DFT results

formula & symmetry & case & method & remark & result & measured \\
\hline
Ga$_2$AlBN$_4$ & No. 160 & - & DFT-HSE06 & - & formation energy -0.69 eV per atom & - \\
MnAu4 & I4/m & - & DFT-PBEsol & without LO-TO splitting & highest zone-center phonon frequency 170 cm⁻¹ & - \\
cubic MgO$_2$ & - & - & MACE-MPA-0 (machine-learned potential) & - & lowest optical phonon at the zone centre (negative if imaginary) 179.5 cm⁻¹ & - \\
rock-salt BaTe & Fm-3m & - & DFT-r2SCAN & - & longitudinal speed of sound in a polycrystal 3.309 km/s; transverse speed of sound in a polycrystal 1.897 km/s; elastic Debye temperature 177.7 K & - \\
LaPtAuIn & No. 160 & - & SevenNet-l3i5 (machine-learned potential) & - & lowest optical phonon at the zone centre (negative if imaginary) 42.77 cm⁻¹ & - \\
KSc2F7 & Cmmm & - & ωB97X & - & calculated smallest direct gap 13.89 eV & - \\
RhCd$_2$ & No. 123 & - & AM05 & - & density of states within about 0.4 eV of the Fermi level 0.375 states/eV per atom; highest zone-centre vibration of the computed cell 244.3 cm⁻¹ & - \\
Al2AsBi & I-42d & - & DFT-HSE06 & - & calculated band gap 1.32 eV & - \\
ordered Ga$_{0.5}$Al$_{0.5}$N & No. 123 & +2% biaxial strain parallel to (100), zero out-of-plane strain & rMS-RPBEl & - & calculated smallest direct gap 1.870 eV & - \\
Ga$_3$Al$_3$P$_4$Sb$_2$ & No. 25 & - & DFT-PBEsol & - & lowest optical phonon at the zone centre (negative if imaginary) 49.63 cm⁻¹ & - \\
ordered Cd$_{0.5}$Zn$_{0.5}$S$_{0.5}$Se$_{0.5}$ & No. 25 & -1.2% isotropic strain within the (001) plane & PBE0 & - & calculated band gap 2.65 eV & Cd0.5Zn0.5S0.5Se0.5 (wurtzite, P63mc): band gap 2.43 eV (film, 300 K, optical transmission) \\
PtNi$_5$ & No. 10 & - & DFT-PBEsol & - & volume 11.2 Å³ per atom & - \\
Au2AgZn & P4/mmm & - & DFT-HSE06 & - & bulk modulus 118 GPa & - \\
Hf$_4$CuGa & No. 97 & cell parameters taken from Ta$_4$CuGa & DFT-r2SCAN & - & mean distance to the nearest neighbour 2.620 Å; mean distance from the Hf site to its 15 nearest neighbours 3.036 Å & - \\
CaAl2Si2-type BaCd$_2$As$_2$ & - & external pressure of 1 GPa & DFT-r2SCAN & - & lattice constant a 4.523 Å; lattice constant c 7.684 Å; density 6.244 g/cm³; mean distance to the nearest neighbour 2.852 Å; shortest distance from As to its first shell of neighbours 2.740 Å; longest distance from As to its first shell of neighbours 2.818 Å & BaCd2As2 (P-3m1) at ambient pressure: a = 4.513, c = 7.674 Å \\
ordered Cd$_{0.25}$Zn$_{0.75}$Te$_{0.75}$S$_{0.25}$ & No. 38 & - & DFT-PBEsol & doubtful & static dielectric constant 11.4 & - \\
GeB & Iba2 & on the lattice of GeC & SG4 & - & density of states within about 0.2 eV of the Fermi level 0.300 states/eV per atom & - \\
Ba$_2$SF$_2$ & No. 164 & - & DD-r2SCANH & - & calculated smallest direct gap 5.790 eV & - \\
ordered In$_{0.25}$Al$_{0.75}$N & No. 38 & -2.4% strain along [100], no Poisson relaxation & B1WC & - & calculated band gap 3.09 eV & - \\
ordered WSi$_{0.75}$Ge$_{0.25}$ & No. 12 & - & PET-MAD-S 1.6 (machine-learned potential) & - & lowest optical phonon at the zone centre (negative if imaginary) 100.9 cm⁻¹ & - \\
LiCaZnF$_6$ & No. 149 & - & DFT-r2SCAN & without LO-TO splitting & highest zone-center phonon frequency 468 cm⁻¹ & - \\
Nb$_3$Mo$_3$SnGe & No. 146 & - & DFT-PBEsol & - & formation energy -0.25 eV per atom & - \\
B7P2Bi3Sb2 & R3m & at 7.5 GPa & DFT-HSE06 & - & calculated smallest direct gap 1.002 eV & - \\
V$_2$Co$_3$Ni & No. 65 & external pressure of 10 GPa & r2SCAN+rVV10 & - & volume 10.4 Å³ per atom & - \\
LiIrBi$_2$O$_6$ & No. 146 & - & DFT-PBEsol & - & lowest optical phonon at the zone centre (negative if imaginary) 94.87 cm⁻¹ & - \\
TiIrAl$_4$ & No. 65 & - & DFT-HSE06 & - & lowest optical phonon at the zone centre (negative if imaginary) -52.43 cm⁻¹ & - \\
AuZnGaSe3 & Cm & - & PET-MAD-S 1.6 (machine-learned potential) & - & lowest optical phonon at the zone centre (negative if imaginary) 23.32 cm⁻¹ & - \\
WNbS4 & P-6m2 & - & r2SCAN+D3(BJ) & - & volume 18.7 Å³ per atom & - \\
LaFe$_2$In$_2$B & No. 123 & - & PET-OMat-S (machine-learned potential) & - & formation energy -0.13 eV per atom & - \\
K$_2$Na$_2$TiTe$_4$ & No. 21 & - & DFT-HSE06 & - & volume 41.9 Å³ per atom & - \\
ordered Hf$_{0.5}$Ti$_{0.5}$O$_3$ & No. 6 & - & r2SCAN+D3(BJ) & - & calculated smallest direct gap 2.639 eV & - \\
NbVO5 & P4/nmm & - & DFT-HSE06 & - & lattice constant a 6.736 Å; lattice constant c 4.153 Å; density 3.944 g/cm³; mean distance to the nearest neighbour 1.706 Å; shortest distance from Nb to its first shell of neighbours 1.741 Å; longest distance from Nb to its first shell of neighbours 1.988 Å & - \\